DFT results

compound & symmetry & experimental value & theory & average volume per atom [Å³/atom] \\
\hline
TiAsTe & Immm & volume 20.00 Å³/atom (153 K, diffraction) & r2SCAN+rVV10 & 20.1 \\
K4Fe3F12 & R-3m & volume 14.18 Å³/atom (296 K, diffraction) & r2SCAN+U & 14.0 \\
Bi$_4$O$_4$Se$_3$ & Cm & - & HSE06+D3 & 18.8 \\
La$_4$PtSe$_3$ (lanthanum platinum selenide) & Cmmm & - & r2SCAN+rVV10 & 28.2 \\
rubidium ditungstate (Rb$_2$W$_2$O$_7$) & P2$_1$/c & - & DFT-r2SCAN & 15.5 \\
ScSb$_3$Te$_6$ & R-3m & - & optB86b-vdW & 32.1 \\
Cu$_2$SiTe$_2$Se & Cmc2$_1$ & - & DFT-r2SCAN & 24.1 \\
intermetallic Ca$_2$Au$_3$Ga$_2$ & Cmcm & - & DFT-r2SCAN & 21.4 \\
layered monoclinic germanium disulfide & - & volume 25.78 Å³/atom (diffraction) & HSE06+D3 & 24.7 \\
MgZn$_7$Se$_8$ (magnesium zinc selenide) & F-43m & - & DFT-r2SCAN & 23.1 \\
NaSrAs (sodium strontium arsenide) & P-62m & volume 27.04 Å³/atom (diffraction) & r2SCAN+rVV10 & 26.7 \\
intermetallic Ta$_2$Ni$_9$Cu & P4/mmm & - & DFT-r2SCAN & 11.6 \\
Mg$_2$ZnBN$_3$ & P6$_3$/mmc & - & DFT-HSE06 & 12.1 \\
Hf4Se & I-42d & - & DFT-r2SCAN & 21.2 \\
NdZnSbO & P4/nmm & - & HSEsol & 20.2 \\
Mo$_7$B$_3$ (molybdenum boride) & P6$_3$mc & - & DFT-r2SCAN & 12.6 \\